DFT results

At the HSE06+D3 level, wurtzite copper hydride shows an a-axis lattice constant of 2.805 Å and a cell parameter along the c axis of 4.464 Å. When CuH (P63mc) is measured, a = 2.893, c = 4.614 Å (wurtzite). According to B3LYP, sphalerite (zinc sulfide) has a zone-center transverse-optic mode frequency ω_TO of 255 cm-1. In experiments on ZnS (F-43m), the zone-centre TO phonon is 274 cm⁻¹ (zincblende, 298 K, Raman scattering). At the MS2 level, CaB6 (Pm-3m) shows a C33 of 465 GPa, a C44 of 43.0 GPa and a C66 of 43.0 GPa. At the vdW-DF3-opt2 level, lutetium nickel borocarbide (I4/mmm) shows an a-axis lattice constant of 3.451 Å and a cell parameter along the c axis of 10.507 Å. Measurements on it find a = 3.472 Å (298 K). At the r2SCAN+U level, Ni3V2O8 (Cmce) shows a C33 of 237 GPa, a C44 of 64.5 GPa and a C66 of 68.8 GPa. According to r2SCAN+rVV10, indium niobate (P2/c) has a cohesive energy E_coh of 6.03 eV per atom. According to PBEsol, harmonic, on the crystal relaxed again in that, chalcopyrite zinc germanium phosphide (I4̄2d) has a highest Γ-point phonon frequency including LO-TO splitting of 393 cm-1. At the B3LYP level, β-GeS2 (P21/c) (remark: it relaxed far from the starting structure) shows an a-axis lattice constant of 6.955 Å, a lattice parameter b of 16.895 Å, a cell parameter along the c axis of 21.074 Å and a lattice parameter β of 90.93 deg. In the lab, it shows a = 6.695, b = 16.037, c = 11.423 Å (monoclinic layered, single crystal, 300 K, single-crystal X-ray diffraction, on the paper's own axes).